- CaY2VO6 [#1]: r2SCAN+U saturation magnetization 0.090 T
- Ac2NpO6 [#58]: r2SCAN+U saturation magnetization 0.064 T
- CoIn2 [#2]: DFT (r2SCAN) saturation magnetization 0.14 T, spin polarization at the Fermi level -15 %
- KEuBr3 [#63]: r2SCAN+rVV10 saturation magnetization 0.48 T
- ReBr2Cl3 [#2]: r2SCAN+rVV10 saturation magnetization 0.15 T, spin polarization at the Fermi level 100 %
- SrNp(PO4)2 [#64]: r2SCAN+U saturation magnetization 0.22 T
- K3NpF6 [P21/c]: DFT (r2SCAN) saturation magnetization 0.24 T
- ScNi4Au [#216]: DFT (r2SCAN) saturation magnetization 0.19 T, spin polarization at the Fermi level -61 %
- Sr2CaGe2 [#127]: DFT (r2SCAN) saturation magnetization 0.041 T, spin polarization at the Fermi level 53 %
- La5Pt2O12 [#12]: DFT (r2SCAN) saturation magnetization 0.040 T, spin polarization at the Fermi level -89 %
- Ca6IrZn [#38]: DFT (r2SCAN) saturation magnetization 0.013 T, spin polarization at the Fermi level 4 %
- Ca5Zn2In [I4/mcm]: DFT (r2SCAN) saturation magnetization 0.003 T, spin polarization at the Fermi level -22 %
- TaFe2Pt8 [#12]: DFT (r2SCAN) saturation magnetization 0.56 T, spin polarization at the Fermi level 0.0 %
- K2LiPuBr6 [P21/c]: r2SCAN+U saturation magnetization 0.18 T
- Tl3AmS3 [#11]: r2SCAN+rVV10 saturation magnetization 0.34 T, spin polarization at the Fermi level 100 %
- BiV5O10 [#12]: r2SCAN+U saturation magnetization 0.45 T
- Ti2VNi9 [#123]: DFT (r2SCAN) saturation magnetization 0.11 T, spin polarization at the Fermi level 83 %
- ScMnRh2 [#123]: DFT (r2SCAN) saturation magnetization 0.88 T, spin polarization at the Fermi level 4 %
- quaternary Heusler MnFeNiGa [F-43m]: DFT (r2SCAN) saturation magnetization 0.95 T, spin polarization at the Fermi level -18 %; vs measured: saturation moment per atom 0.8625 μB (5 K, SQUID magnetometry)
- Pu5Os3 [#140]: DFT (r2SCAN) saturation magnetization 1.68 T, spin polarization at the Fermi level 69 %
- NaSrTiF6 [#19]: r2SCAN+U saturation magnetization 0.088 T
- MoNi14Rh [Amm2]: DFT (r2SCAN) saturation magnetization 0.59 T, spin polarization at the Fermi level -61 %
- Tl3Ce2CrSe6 [C2/m]: r2SCAN+rVV10 saturation magnetization 0.17 T, spin polarization at the Fermi level 100 %
- V2CrB2 [#127]: DFT (r2SCAN) saturation magnetization 0.034 T, spin polarization at the Fermi level -34 %